Computed values

Crystal	Space group	Case	Theory	Remark	Result	observed
AgPd4Ca5(110) slab	P4/mmm, no. 123	slab thickness = 7.4 Å	HSE12s	-	computed band gap 0.00 eV	-
NiPdGe2(010) slab	P2_1/m, no. 11	slab thickness = 5.3 Å	r²SCAN	-	D(E) averaged from about 0.2 eV below to about 0.2 eV above E_F 0.398 states/eV per atom	-
ZrTaIr2	P4/mmm	(110) surface, 6.3 Å film	HLE17	-	workfunction 4.45 eV	-
V2Ag2MgBaO8	P-3, no. 147	-	PBEsol	-	elastic constant C13 60.94 GPa; elastic constant C33 114.3 GPa; elastic constant C44 32.10 GPa; Voigt-Reuss-Hill Poisson ratio ν_VRH 0.339	-
InNiZrSe3	Cmcm, no. 63	Co(Ni) defect, on 1 of 6 sublattice sites	r²SCAN+rVV10	-	maximum spin magnetic moment on a single atom 2.168 μ_B	-
Ba2SrIn	I-4	-	HSE06	-	computed band gap 0.00 eV	-
Pt2SeS3	P-3m1, no. 164	-	r²SCAN+D3(BJ)	-	mass density 8.128 g/cc; ⟨d_NN⟩ 2.406 angstrom; a-axis length 7.178 angstrom; unit cell dimension c 5.176 angstrom; mean nearest-neighbour (NN) distance of selenium for a coordination number of 3 2.507 angstrom; mean nearest-neighbour (NN) distance of sulfur for a coordination number of 3 2.389 angstrom	-
Mo2Rh2Pt5	C2/m	(100) surface, 16.5 Å film	HSE06	-	workfunction 5.01 eV	-
AlGaSc2N4(010) slab	C2/m, no. 12	slab thickness = 6.1 Å	r²SCAN+SOC	doubtful: it includes the strain energy of another functional's geometry	γ_surf 2.36 J/m^2	-
Ir3W	Pm-3m, no. 221	Mo(W) defect, on 1 of 8 sublattice sites	r²SCAN	-	D(E) averaged from about 0.4 eV below to about 0.4 eV above E_F 0.731 states/eV per atom	-
IrNaRb2Br6(10-10) slab	P-3m1, no. 164	slab thickness = 12.7 Å	r²SCAN+D3(BJ)-ATM+SOC	doubtful: it includes the strain energy of another functional's geometry	γ_surf 0.15 J/m^2	-
Mo2Nb(10-10) slab	P-3m1, no. 164	slab thickness = 11.6 Å	r²SCAN	-	computed band gap 0.00 eV	-
Ti2GaN	-	(11-20) film, about 9 Å thick (on the ordered crystal's own axes), with Fe for the outermost Ti	PBEsol	-	magnetic moment per atom 0.28 μ_B/atom	-
Na4MgSi2Se6	C2	neutral Mg-on-Na antisite (site 3 of 4), 26-atom cell	DD-RSH-CAM	-	computed largest gap near E_F 3.033 eV; M_tot per cell 1 μ_B; maximum spin magnetic moment on a single atom 0.140 μ_B	undoped Na4MgSi2Se6 (C2): band gap 2.85 eV (UV-vis-NIR diffuse reflectance)
cubic pyrochlore Ta2Ca2O7	-	Se(O) defect (next to 2 Ta), on 1 of 28 sublattice sites	HSE12	-	computed largest gap near E_F 3.429 eV; computed energy of the lowest unoccupied state relative to the highest occupied state 3.429 eV	-
Al3Pd2Nb(101) slab	P4/mmm, no. 123	slab thickness = 11.3 Å	r²SCAN+SOC	-	workfunction 4.46 eV	-
B2 AlCo	-	Pb(Al) defect, on 1 of 16 sublattice sites	LDA	doubtful: it includes the strain energy of another functional's geometry	energy of substitution 3.68 eV	-
BiSnSe	P3m1, no. 156	In(Bi) defect (next to 3 Bi and 3 Se), on 1 of 8 sublattice sites	r²SCAN+rVV10	-	a-axis length 4.301 angstrom; unit cell dimension c 11.04 angstrom; mean dopant-site bond length (CN = 6) 3.032 angstrom; change in average atomic volume -2.309 %	-
MgZnO2	Pmm2	neutral Zn vacancy (site 1 of 3), 32-atom cell	HLE16	-	M_tot per cell 2.004 μ_B; maximum spin magnetic moment on a single atom 0.463 μ_B	-
Sb4SSeTe4	R3m	neutral S-on-Se antisite, 40-atom cell	r²SCAN+D3(BJ)	-	average outward displacement of the defect's nearest neighbors -0.071 angstrom; maximum change in position of a host atom 0.165 angstrom	-
PbF3	I4/mmm, no. 139	-	r²SCAN	doubtful	hole eff. mass (directional harmonic avg.) 0.890 m_e	-
RuCaAsF	P4/nmm, no. 129	-	r²SCAN	-	mean atomic volume 16.6 A^3/atom	-
Al4Ga4N7As	Cm, no. 8	Hg(Al) defect (site 3 of 4), 25% Hg-doped	PBEsol+D3	doubtful: the k-mesh, or the interpolation on it, may be too coarse	D(E) averaged from about 0.4 eV below to about 0.4 eV above E_F 0.156 states/eV per atom	-
In2Ti8N4SeS	Imm2, no. 44	-	HSE06	-	D(E) averaged from about 0.4 eV below to about 0.4 eV above E_F 0.402 states/eV per atom	-
Sn2CuNi	Pmma, no. 51	neutral V(Cu) defect, simulation box of 32 atoms	r²SCAN	-	average outward displacement of the defect's nearest neighbors -0.034 angstrom; maximum change in position of a host atom 0.229 angstrom	-
CuCa2O3	Immm, no. 71	P(Cu) defect, on 1 of 5 sublattice sites	PBEsol	-	energy of substitution -1.75 eV	-
AlCdAgTe3	Cm, no. 8	Ga(Cd) defect, on 1 of 6 sublattice sites	r²SCAN	doubtful: the moment doesn't fit the electron count, so bands are partly filled on this k-mesh	M_tot per cell 0.889 μ_B; maximum spin magnetic moment on a single atom 0.204 μ_B	-
Cu2GeS3	Imm2, no. 44	F(S) defect (next to 2 Cu and 2 Ge), on 1 of 15 sublattice sites	r²SCAN	-	D(E) averaged from about 0.4 eV below to about 0.4 eV above E_F 0.265 states/eV per atom	-
wurtzite InAs	-	Bi(In) defect, on 1 of 18 sublattice sites	optPBE-vdW	doubtful	M_tot per cell 0.247 μ_B; maximum spin magnetic moment on a single atom 0.024 μ_B	-
Al4Ga2PdLa	P4/mmm, no. 123	-	r²SCAN+rVV10	doubtful	D(E) averaged from about 0.4 eV below to about 0.4 eV above E_F 0.210 states/eV per atom	-
InGa2AlO6	C2/c	(110) surface, 13.0 Å film	vdW-DF2	doubtful: it includes the strain energy of another functional's geometry	γ_surf 0.89 J/m^2	-
BiCo2Nb6Sb	Pm, no. 6	-	PET-OMat-S (machine-learned potential)	-	formation energy per atom -0.02 eV atom⁻¹	-